Simulation summary

1. Hf2ZrPb3 (space group Cmmm): GGA-PBEsol bulk modulus 96 GPa
2. Gd3GaO (space group Pm-3m, No. 221): HSE12s (remark: not the ground state) bulk modulus 80 GPa
3. Ag3Au2Sn (space group C2, No. 5): MACE-MPA-0 (machine-learned potential) bulk modulus 80 GPa
4. NaMoCl6 (space group R-3, No. 148): PET-OMat-S (machine-learned potential) bulk modulus 8 GPa
5. Sr2YFeO6 (space group Fm-3m, No. 225): HSEsol (remark: not the ground state) bulk modulus 165 GPa
6. Sr2HfTe4 (space group Pbam, No. 55): GGA-PBEsol bulk modulus 37 GPa
7. SrPbHf2O6 (space group Imm2, No. 44): GGA-PBEsol bulk modulus 165 GPa
8. SnGe2Se6 (space group C2/m, No. 12): r2SCAN+rVV10 (remark: doubtful: it relaxed to a cell whose proportions differ from the given one's by over 8%) bulk modulus 32 GPa
9. MgHgSn2As4 (space group I-4, No. 82): GGA-PBEsol bulk modulus 53 GPa
10. Hf2TlN (space group P63/mmc, No. 194): GGA-PBEsol bulk modulus 154 GPa
11. Mg2Si2PSb3 (space group C2, No. 5): PBEsol0+SOC bulk modulus 58 GPa
12. TaFeRh2 (space group P4/mmm, No. 123): MACE-MPA-0 (machine-learned potential) bulk modulus 241 GPa
13. Sn7S3Se4 (space group R3m, No. 160): PET-OMAD-S (machine-learned potential) bulk modulus 55 GPa
14. Ba4SSe3 (space group Pmmm, No. 47): PET-MAD-S 1.6 (machine-learned potential) bulk modulus 41 GPa
15. NbS2H (space group R3m, No. 160): PET-MAD-S 1.6+D3(BJ) (machine-learned potential) bulk modulus 57 GPa
16. In2GaAl2P3Sb2 (space group Cm, No. 8): MACE-MPA-0 (machine-learned potential) bulk modulus 66 GPa
17. SrRuRhSi2 (space group I-4m2, No. 119): PET-OMat-S (machine-learned potential) bulk modulus 84 GPa
18. La3YSc4S12 (space group Pm): MACE-MPA-0 (machine-learned potential) bulk modulus 73 GPa
19. Ba2Mg3Al (space group R-3m, No. 166): GGA-PBEsol bulk modulus 28 GPa
20. ZnP2 (space group P63/mmc): GGA-PBEsol bulk modulus 90 GPa; vs measured: ZnP2 (P41212): bulk modulus 63.6 GPa (single crystal, ultrasonic velocities)
21. RbK4AuAs2 (space group R-3m, No. 166): MACE-MPA-0+D3(BJ) (machine-learned potential) bulk modulus 21 GPa
22. SrAl2Se4 (space group I422): PET-OMat-S+D3(BJ) (machine-learned potential) bulk modulus 35 GPa
23. Fe2NiSn (space group F-43m, No. 216): GGA-PBEsol bulk modulus 171 GPa
24. MgZnCd2Te2Se2 (space group Cm, No. 8): GGA-PBEsol bulk modulus 47 GPa
25. CdGa2SiO6 (space group R3, No. 146): GGA-PBEsol bulk modulus 203 GPa
26. Ga3Al4Sb7 (space group I-4m2, No. 119): GGA-PBEsol bulk modulus 53 GPa
27. Al2In2PAsSb2 (space group Cm, No. 8): GGA-PBEsol bulk modulus 56 GPa
28. Lu3C (space group Immm, No. 71): GGA-PBEsol bulk modulus 68 GPa
29. In4SbP3 (space group Pm-3m, No. 221): GFN1-xTB (tight binding) bulk modulus 109 GPa
30. TiCu3 (space group Fm-3m, No. 225): HSE bulk modulus 140 GPa
31. V5W3 (space group Cmmm, No. 65): PET-MAD-S 1.6 (machine-learned potential) bulk modulus 187 GPa
32. InGaAlP3 (space group P3m1, No. 156): GGA-PBEsol bulk modulus 78 GPa